Simulation summary

When Co3Pt (I4/mmm) is calculated with AM05 (remark: doubtful: it includes the strain energy of another functional's geometry), the formation energy from the elements is -0.04 eV atom⁻¹.
We ran r2SCAN on Rb3TcO4 (I-42m) and found that its V/N is 21.0 Å^3/atom.
We ran HISS on MnFe3P4 (Pmm2) and found that its electronic density of states near the Fermi level (within about 0.2 eV) is 0.313 states/eV per atom.
When Sc₂Ni₂S₇ (#227) is calculated with rev-vdW-DF2, the computed energy gap is 0.00 eV.
We ran LDA on indium arsenate (#20) and found that its computed energy gap is 2.26 eV.
We ran rMS-RPBEl on TiNb₃Se₈ (#164) and found that its reflectance at 589 nm is 26.45 %, its RI at 589 nm is 1.952, its extinction coefficient at 589 nm is 1.379, its RI at 193 nm is 1.566 and its extinction coefficient at 193 nm is 1.732.
When triiron aluminide (#225) ([110] axis strained by +1.5%, remaining dimensions unchanged) is calculated with PBEsol+SOC, the electronic density of states near the Fermi level (within about 0.2 eV) is 0.884 states/eV per atom, the largest on-site spin moment is 2.332 Bohr magnetons and the maximum on-site orbital magnetic moment (absolute value) is 0.064 Bohr magnetons. When unstrained Fe3Al (D03, Fm-3m) is measured, the ordered moment is 2.14 μB (for Fe, the other Fe site, not Fe1).
When MnRh2In (P4/mmm) (+2% biaxial strain in the (001) plane) is calculated with SevenNet-0 (machine-learned potential) (remark: without LO-TO splitting), the highest Γ-point phonon frequency is 208 cm-1.
When BaSn2O3 (C2/c) is calculated with DD-RSH-CAM, the computed energy gap is 2.04 eV.
When IrSbTe (P213) (-1% biaxial strain in the (111) plane) is calculated with PBEsol, the electron effective mass m* is 0.55 m_0.
We ran AM05+SOC on IrNi₅ (#189) (+1.5% biaxial strain parallel to (0001)) and found that its magnetic moment is 0.63 μ_B/atom.
We ran PBEsol+DMFT on Ti₂MnIr₂CoAl₂ (#115) and found that its computed energy gap is 0.00 eV.
When TiWAl₁₀ (#149) is calculated with HSE06 (remark: doubtful), the largest on-site spin moment is 0.892 Bohr magnetons.
We ran mBEEF on BaLaNiRuO₆ (#82) and found that its magnetic moment is 0.50 μ_B/atom.
We ran LDA on 1T-titanium diselenide (#164) and found that its electronic density of states near the Fermi level (within about 0.2 eV) is 0.339 states/eV per atom and its Fermi velocity averaged over the Fermi surface is 3.629 10⁵ m/s.
We ran MACE-MPA-0 (machine-learned potential) on LaTaN₂O (#14) and found that its V/N is 13.5 Å^3/atom.
When Hf₂NbMo₃ (#166) is calculated with PET-MAD-S 1.6 (machine-learned potential), the V/N is 18.4 Å^3/atom.
When HMnOBr (#26) (in the HMnOCl lattice) is calculated with r2SCAN, the magnetic moment is 0.00 μ_B/atom.
We ran HSEsol on FePd7 (I4/mmm) and found that its computed energy gap is 0.00 eV.
When Bi₆S₂Se₂Te₅ (#12) is calculated with rev-vdW-DF2, the formation energy from the elements is -0.30 eV atom⁻¹.
When ilmenite lithium niobate ([11̄00] axis strained by +2.25%, remaining dimensions unchanged) is calculated with r2SCAN (remark: doubtful), the electron effective mass m* is 2.62 m_0.
We ran PET-OMat-S (machine-learned potential) on Hf₂RhCu₃Al₂ (#156) (remark: without LO-TO splitting) and found that its highest Γ-point phonon frequency is 331 cm-1.
When Ga2Si2O7 (C2/m) (on the lattice of In2Si2O7) is calculated with PBEsol, the lowest optical phonon frequency at Γ (imaginary shown as negative) is -58.91 cm-1, the mean electronic dielectric constant ε∞ is 3.850 and the long-wavelength index of refraction (isotropic average) is 1.962.
We ran EAM (force field) on Cu₇Pd₂ (#162) and found that its single-crystal elastic constant C44 is 26.84 GPa, its polycrystalline Poisson's ratio ν (Hill average) is 0.392, its longitudinal wave speed cL in a polycrystal is 4.184 km s⁻¹, its S-wave velocity of the polycrystalline material is 1.764 km s⁻¹ and its Debye temperature from elastic constants is 254.9 K.
We ran PBEsol on Rh₄CoSi₂ (#166) (uud spin arrangement) and found that its largest on-site spin moment is 1.716 Bohr magnetons, its electronic density of states near the Fermi level (within about 0.4 eV) is 0.855 states/eV per atom and its spin polarisation near the Fermi level is -14.89 %.
We ran r2SCAN on Mg₃Ru₂In₂ (#166) and found that its computed energy gap is 0.00 eV.
We ran r²SCAN+D3(BJ) on demicheleite-(Br) (bismuth sulfobromide) (+1.2% biaxial strain parallel to (010)) and found that its computed smallest direct gap is 2.400 eV. In the lab, BiSBr (Pnma) shows a smallest direct gap of 2.25 eV (nanostructure, optical absorption).
We ran r²SCAN+D3(BJ) on monoclinic ferrocene (C₁₀H₁₀Fe) (at a pressure of 3 GPa) and found that its a is 5.359 angstrom, its length of lattice vector b is 7.690 angstrom, its lattice constant c is 9.292 angstrom, its D_calc is 1.934 g/cm3, its average nearest-neighbour interatomic distance is 1.121 angstrom and its shortest bond length from Fe to its first coordination sphere is 2.019 angstrom.
When Cs₄Pd₂Te₃Se (#36) (50% unlike-species pairs, Cm ordering) is calculated with PBEsol, the mean electronic dielectric constant ε∞ is 7.527 and the long-wavelength index of refraction (isotropic average) is 2.744.
We ran PBEsol on ZrCoNiCu (Pmmm) and found that its S-wave velocity of the polycrystalline material is 3.116 km s⁻¹ and its Debye temperature from elastic constants is 442.6 K.
When C₁₈H₁₂N₂Se₂ (#5) is calculated with rVV10, the V/N is 11.0 Å^3/atom.
We ran r2SCAN on Cu₃AsS₄ (#215) (-1.6% biaxial strain parallel to (001)) and found that its electronic density of states near the Fermi level (within about 0.2 eV) is 0.254 states/eV per atom, its E_strain is 3.126 meV atom⁻¹ and its average in-plane normal stress (+ tensile, − compressive) is -1.495 GPa.